Calculated properties

Formula  Space group  System  Method  Remark  Result  experimental value
Al$_4$SiC$_4$  Pnma  start: r²SCAN  G₀W₀@r2SCAN  -  minimum direct G0W0 band gap (r2SCAN starting point) 2.36 eV; smallest vertical gap minus band gap by single-shot GW on r2SCAN orbitals 0.03 eV  Al4SiC4 (hexagonal wurtzite-type Al4SiC4, P63mc): smallest direct gap 3.2 eV (phase modulated spectroscopic ellipsometry)
Cd$_4$NaCs$_3$Te$_6$  C2  -  r2SCAN+rVV10  -  ΔE$_f$ -0.90 eV per atom  -
AlTiHf$_2$  I4/mmm  -  r2SCAN  -  shear modulus 64 GPa; Young's modulus 161 GPa  -
LiSb3O8  Immm  -  evGW0  -  calculated band gap 3.25 eV  -
Ir$_3$RuSc$_4$Ba  P4/nmm  -  r2SCAN  -  volume 20.5 Å^3/atom  -
molybdomenite (lead selenite)  -  -  r2SCAN+rVV10  -  shear modulus 23 GPa; Young's modulus 60 GPa  -
SrEr2Te4  R-3m  -  HSE06  4f levels left out  calculated minimum direct band gap 2.44 eV; calculated SOC-corrected band gap 1.47 eV  -
BiF$_3$ (bismuth trifluoride)  P6$_3$/mmc  -  HSE06  -  calculated minimum direct band gap 5.52 eV; calculated SOC-corrected band gap 4.50 eV  -
Fe$_3$V$_3$Si$_2$  R-3m  -  r2SCAN  -  volume 12.1 Å^3/atom  -
Y$_2$Ba$_3$O$_6$  Cmce  -  HSE06  -  calculated minimum direct band gap 4.03 eV  -
2H-copper indium oxide  P6$_3$/mmc  -  r2SCAN  -  ΔE$_f$ -1.33 eV per atom  -
MgLi$_2$SiSe$_4$  I-4  -  r2SCAN  -  shear modulus 16 GPa; Young's modulus 42 GPa  -
Al$_2$FeNb  Pbam  -  r2SCAN  -  volume 14.8 Å^3/atom  -
CsV$_3$O$_8$ (cesium trivanadate)  P2$_1$/m  -  r2SCAN+rVV10  -  net magnetic moment μ 0.00 μB/atom  -
V$_{19}$TiO$_{20}$  P-1  -  r2SCAN+U  -  ΔE$_f$ -2.13 eV per atom  -
CuTa$_{16}$Ge$_4$C$_8$Se$_8$  P6$_3$/mmc  (0001) face  the study of adsorption in HSE06 (starting from r2SCAN's structures)  -  adsorption energy E$_{ads}$ of O at the HSE06 level 2.95 eV  -
Ti$_4$MgC$_3$N$_2$  C2/m  isolated Cu impurity  r2SCAN  -  dilute heat of solution of Cu 2.77 eV; heat of solution of copper at its solubility limit 2.88 eV; misfit volume of Cu 9.9 Å3; heat of solution at saturation minus that from the element 0.11 eV  -
SnNi$_{16}$Y$_6$Ge$_6$  Fm-3m  -  r2SCAN  -  ΔE$_f$ -0.55 eV per atom  -
Nb3Al2C2  P-6m2  -  r2SCAN  -  shear modulus 79 GPa; Young's modulus 204 GPa  -
BiZnF7  Imma  -  r2SCAN+rVV10  -  shear modulus 17 GPa; Young's modulus 41 GPa  -
Cd$_3$SiO$_4$F$_2$  Pnma  bromine substitutional on oxygen (BrO)  a hydrogen-like model (on r2SCAN's band mass)  a hydrogen-like estimate  HSE06 bromine donor ionization energy 0.06 eV; deepest defect transition level measured from the nearer of the VBM and CBM (HSE06) 0.06 eV  -
ordered MgTe$_{0.5}$S$_{0.5}$  Pnma  -  r2SCAN  -  net magnetic moment μ 0.00 μB/atom  -
RbScTe2  R-3m  -  r2SCAN+rVV10  -  bulk modulus 34 GPa  -
Sc5ZrGe3Se3  Cm  -  HSE06  -  net magnetic moment μ 0.00 μB/atom  -